Calculated properties

1. hcp tin (space group No. 194): DFT-r2SCAN (remark: doubtful) mean Fermi velocity 13.07 10⁵ m/s
2. monoclinic HgPb₆S₈Zn (space group No. 10): DFT-PBE volume 26.8 Å³/atom
3. orthorhombic Nb₂O₅ (niobium pentoxide) (space group No. 65), [100] axis strained by +2.4%, remaining dimensions unchanged: revPBE calculated smallest direct gap 1.991 eV [observed: unstrained Nb2O5 (orthorhombic, Pbam): band gap 3.5 eV]
4. rhombohedral Cs₂IPRb₂ (space group No. 166): PET-MAD-S 1.6 (machine-learned potential) elastic constant C44 3.93 GPa, Poisson's ratio (Hill average) 0.332, longitudinal speed of sound in a polycrystal 2.007 km/s, transverse speed of sound in a polycrystal 1.006 km/s, elastic Debye temperature 88.73 K
5. NbMoN2 (space group Pmm2), -2.4% biaxial strain in the (001) plane: DFT-PBEsol density of states within about 0.2 eV of the Fermi level 0.364 states/eV per atom, energy relative to the unstrained cell 31.59 meV/atom, mean in-plane stress, positive in tension -20.80 GPa
6. CuZn3O4 (space group P3m1): DFT-PBEsol magnetic moment 0.05 μB/atom
7. Pb4SSe3 (space group P-6m2): DFT-r2SCAN formation energy -0.56 eV/atom
8. monoclinic F₆Fe₂K (space group No. 15): PBE+U magnetic moment 0.00 μB/atom
9. tetragonal Ga₂Ir₂Zn (space group No. 139): SevenNet-l3i5 (machine-learned potential) lowest optical phonon at the zone centre (negative if imaginary) 66.42 cm⁻¹
10. hexagonal O₆Sc₂SnZn (space group No. 187), lattice fixed to that of Sc₂CdSnO₆: PBEsol0 calculated band gap 2.01 eV
11. hexagonal Ag₂Ba₂BiP (space group No. 187), -1.5% (112̄0) biaxial strain: DFT-PBE calculated band gap 0.00 eV
12. rhombohedral Cl₆MnSn (space group No. 146), +1% (0001) biaxial strain: DFT-HSE06 magnetic moment 0.62 μB/atom
13. monoclinic ordered GaSe₀.₆₂₅S₀.₃₇₅ (space group No. 8): DFT (LDA) calculated band gap 0.99 eV
14. triclinic CuV₂O₆ (copper metavanadate) (space group No. 2), -0.75% (010) biaxial strain: DFT-PBE calculated band gap 1.69 eV
15. monoclinic B₆N₅P (space group No. 8): GFN1-xTB (tight binding) lowest optical phonon at the zone centre (negative if imaginary) 274.4 cm⁻¹
16. HgZn5Se6 (space group Pm), +1% biaxial strain in the (001) plane: DFT-PBEsol calculated band gap 0.58 eV
17. Mg3O2Se (space group P-3m1): DFT-PBE calculated band gap 0.00 eV
18. tetragonal Ge₂Si (space group No. 139): rev-vdW-DF2 volume 18.6 Å³/atom
19. hexagonal Co₆Ge₃HfSi₃ (space group No. 187), under uniaxial strain of +0.75% in the [112̄0] direction: MACE-MPA-0 (machine-learned potential) volume 12.7 Å³/atom
20. tetragonal BrClCsTl (space group No. 99): GW (G₀W₀@LDA) calculated smallest direct gap 4.853 eV
21. rock-salt hafnium nitride: optB88-vdW volume 11.6 Å³/atom [observed: volume 11.53 Å³/atom (diffraction)]
22. monoclinic AlAsGa₃N₂P (space group No. 8): DFT (LDA) shortest distance from N to its first shell of neighbours 1.945 Å, longest distance from N to its first shell of neighbours 2.042 Å
23. orthorhombic PdSi₄Ti (space group No. 22), at a pressure of 20 GPa: DFT (LDA) density of states within about 0.2 eV of the Fermi level 0.538 states/eV per atom
24. hexagonal BAs (boron arsenide) (space group No. 194), +1.5% (0001) biaxial strain: rev-vdW-DF2 lowest optical phonon at the zone centre (negative if imaginary) 26.80 cm⁻¹
25. tetragonal BaO₆PbSn₂ (space group No. 123), under uniaxial strain of +0.8% in the [110] direction: r2SCAN+rVV10 calculated band gap 1.95 eV
26. Sc2InN3 (space group Immm), -1.2% uniaxial strain along [100]: DFT-PBE electron effective mass 0.42 m_e
27. orthorhombic SiSe₂ (silicon diselenide) (space group No. 72), +1.5% (100) biaxial strain: PBE+D3(BJ) longest distance from Si to its first shell of neighbours 2.302 Å, strain normal to the (100) plane -0.848 %
28. cubic ordered Mg₀.₇₅Zn₀.₂₅O (space group No. 221): DFT (LDA) bulk modulus 176 GPa
29. monoclinic PbSi₃ (space group No. 10): DFT-r2SCAN density of states within about 0.2 eV of the Fermi level 0.065 states/eV per atom
30. orthorhombic Cu₄In₃Sn (space group No. 25): PET-OMat-S (machine-learned potential) formation energy 0.02 eV/atom
31. BN (space group F-43m), at 3 GPa: PBEsol0 calculated smallest direct gap 11.27 eV [observed: BN (hexagonal layered, P63/mmc): smallest direct gap 6.36 eV (film, 300 K, photocurrent excitation spectroscopy)]
32. rhombohedral Sb₂Te₃ (antimony telluride) (space group No. 166), -1.5% (0001) biaxial strain: r2SCAN+rVV10 lowest optical phonon at the zone centre (negative if imaginary) 48.09 cm⁻¹